DFT results

At the DFT-PBE level, Ag substituting for Cd in zinc-blende CdSe [F-43m] (1 in 16) (remark: doubtful) shows a net spin moment of the cell of 0.138 μB and a largest spin moment on one atom of 0.016 μB.

According to PBE+D3, an O-for-N substitution in Ge₂SiN₄ [#122] (substitution level 1/16) has a net spin moment of the cell of 0.926 μB and a largest spin moment on one atom of 0.623 μB.

At the DFT-PBE level, AgCuIn₄ [#97] shows a bulk modulus of 57 GPa.

According to PBE+D3(BJ), the (111) surface of MgCd3 [Pm-3m] (5.1 Å film) has a work function of 3.94 eV.

At the rigid-ion Morse (force field) level, the (100) Mg₄Zn₃O₇ surface [#12] (9.5 Å slab) shows a surface energy of 1.44 J/m².

According to DFT-PBEsol, the (101̄0) HgS surface [#186] (7.2 Å slab) has a surface energy of 0.30 J/m².

At the DFT-PBEsol level, Li4TaNb3O12 [R3] shows a calculated band gap of 3.44 eV. Experiment gives LiNb0.75Ta0.25O3 (alloy, R3c) a band gap of 4.1 eV (diffuse reflectance).

At the MACE-MPA-0 (machine-learned potential) level, the (110) B1 CdO surface (11.8 Å slab) shows a surface energy of 1.09 J/m². Measurements on CdO (Fm-3m) find a mean surface energy of 0.5 J/m² (rough surface enthalpy from heat of dissolution of powder, heat of solution calorimetry).